DFT results

compound & space group & case & method & remark & computed band gap [eV] & experimental value \\
\hline
Al3W3Nb2TaTi3 & Imm2, No. 44 & (001) in-plane biaxial strain of +1% & DFT-LDA & - & 0.00 & - \\
AlWO4 & C2/m, No. 12 & (001) in-plane biaxial strain of -2% & hybrid DFT (HSE06) & - & 2.33 & - \\
ScSbS & P4/nmm & - & rSCAN & - & 0.00 & - \\
AlIr & P3m1, No. 156 & - & hybrid DFT (HSE06) & - & 0.00 & - \\
AuAgCu & I4mm & - & AM05 & - & 0.00 & - \\
TaInSe4 & P2/c, No. 13 & - & HISS+SOC & doubtful & 0.43 & - \\
BeO & P42/mnm & - & DD-PBE0 & - & 10.67 & BeO (wurtzite, P63mc): band gap = 10.6 eV \\
ordered W0.75Mo0.25Se2 & P-6m2, No. 187 & (0001)-plane biaxial strain: +2.4%, cell clamped out of plane & r2SCAN+rVV10 & - & 0.67 & - \\
FeB2 & Pnma & at 15 GPa & hybrid DFT (HSE06) & - & 1.22 & - \\
LuBaO6Br & P312, No. 149 & P = 3 GPa & hybrid DFT (HSE06) & - & 2.99 & - \\
GaMo2C & P63/mmc, No. 194 & at the lattice parameters of Hf2GaC & rev-vdW-DF2 & - & 0.00 & unstrained GaMo2C (MAX phase): band gap = 0 eV (a metal, no gap) \\
Cu2BeGeSeS3 & Cm, No. 8 & - & SOGGA & - & 0.18 & - \\